PbRuO₄ (Cmmm), at 12 GPa
functional: DFT-PBEsol
calculated band gap: 0.00 eV

Cs2RbF3 (I4/mmm), +2.4% biaxial strain in the (110) plane
functional: PBE0@PBE
calculated band gap: 7.75 eV

Sr₂TiN₂F₂ (I4/mmm), at 10 GPa
functional: DFT (LDA)
calculated band gap: 0.24 eV

aluminum orthoborate (AlBO₃) (R3̄c), on the lattice of ScBO3
functional: HSEsol
calculated band gap: 5.58 eV

Ca2WN2 (C2/m), +1.5% biaxial strain in the (100) plane
functional: DFT-PBE
calculated band gap: 0.00 eV

LiCuBr₂ (P4/mmm)
functional: DFT-PBE
remark: doubtful: the gap is so narrow that the bands may be crossed or inverted
calculated band gap: 0.12 eV

Ga₃Al₂N₅ (I4̄m2), +1.5% uniaxial strain along [001]
functional: DFT-PBE
calculated band gap: 2.23 eV
experimental value: Al0.4Ga0.6N (alloy, wurtzite, P63mc): band gap = 4.22 eV (film, 295 K, optical transmission)

4H-Au (P63/mmc)
functional: PW91
calculated band gap: 0.00 eV
experimental value: Au (Fm-3m): band gap = 0 eV (a metal, no gap)